Simulation summary

At the SCAN level, SnGeSiSe₆ (P2) shows a theoretical VBM–CBM gap of 0.61 eV.
According to GGA-PBEsol, SnAl₂Zr (Pmm2) (uniaxial strain ∥ [100]: +2%) has a theoretical VBM–CBM gap of 0.00 eV.
At the GGA-PBEsol level, GeSiO₄ (C2) (+0.75% biaxial strain parallel to (001)) shows a theoretical VBM–CBM gap of 3.93 eV.
At the r²SCAN level, KInH2O2 (Pm) shows a theoretical VBM–CBM gap of 0.44 eV.
At the WC level, CaBe2N2 (P-3m1) shows a theoretical VBM–CBM gap of 1.89 eV.
According to LDA, SnCuAg₂ (Pmn2₁) (-0.8% biaxial strain parallel to (100)) has a theoretical VBM–CBM gap of 0.00 eV.
According to LDA, Sc₄Y₃N₇ (C2/m) (-2.4% biaxial strain parallel to (001)) has a theoretical VBM–CBM gap of 0.00 eV.
At the GW (G0W0 from LDA) level, cubic CsI (-2.4% biaxial strain parallel to (110)) shows a theoretical VBM–CBM gap of 5.49 eV. Measurements on unstrained CsI (Pm-3m) find a band gap of 6.37 eV.
According to rSCAN, RuAl₂ (Fm3̄m) has a theoretical VBM–CBM gap of 0.00 eV. Experimentally, RuAl2 (Fddd) has a band gap of 0.3 eV (polycrystal, 95% dense, Arrhenius fit of resistivity above 500 K).
At the GGA-PBEsol level, TiW₂HfO₈ (P2/m) (+2.4% biaxial strain parallel to (001)) shows a theoretical VBM–CBM gap of 0.00 eV.
At the HSE06@PBE level, Nb₂PbO₆ (R3) (-0.5% biaxial strain parallel to (0001)) shows a theoretical VBM–CBM gap of 4.58 eV.
At the PBE0 level, InScO₃ (R32) (+2% biaxial strain parallel to (0001)) shows a theoretical VBM–CBM gap of 4.90 eV.
According to HSE06@PBE, a 2D form of MoWSe₄ has a theoretical VBM–CBM gap of 2.05 eV.
At the LDA level, NbTaMo₂O₈ (Cmm2) (-1.5% biaxial strain parallel to (001)) shows a theoretical VBM–CBM gap of 0.00 eV.
According to HSE06@PBE, moganite (SiO₂) ([001] axis strained by +2%, remaining dimensions unchanged) has a theoretical VBM–CBM gap of 7.69 eV. In experiments on unstrained SiO2 (phase not stated), the band gap is 9.0 eV (300 K).
According to GGA-PBEsol, TiHfMg₄O₈ (P222₁) (+0.8% biaxial strain parallel to (001)) has a theoretical VBM–CBM gap of 3.59 eV.
According to HSE06@PBE, Ga₂SeS (P6̄m2) (P6̄m2 chemical order, 0% hetero-pairs) has a theoretical VBM–CBM gap of 1.87 eV.
According to PBEsol+D3(BJ), B1 InN has a theoretical VBM–CBM gap of 0.20 eV. Measurements on InN (phase not stated) find a band gap of 0.7 eV (typical value).
At the HSE level, Al4PSbAs2 (I-4) shows a theoretical VBM–CBM gap of 1.73 eV.
At the GGA-PBEsol level, Ni₃PdSiGe₃ (Pm) ([001]–[010] shear strain: +2.25%) shows a theoretical VBM–CBM gap of 0.00 eV.
According to GLLB-SC, ZnMg₂CdS₃Se (Cm) (+2.4% (001) biaxial strain, out-of-plane dimension fixed) has a theoretical VBM–CBM gap of 3.53 eV.
At the GLLB-SC level, Ge₂TeSe (Pmc2₁) (+1.2% biaxial strain parallel to (001)) shows a theoretical VBM–CBM gap of 1.21 eV.
At the optB88-vdW level, PtFe₂Ru (P4/mmm) (+0.5% biaxial strain parallel to (001)) shows a theoretical VBM–CBM gap of 0.00 eV.
At the GGA-PBEsol level, TiSnPb₂O₆ (P4/mmm) shows a theoretical VBM–CBM gap of 2.29 eV.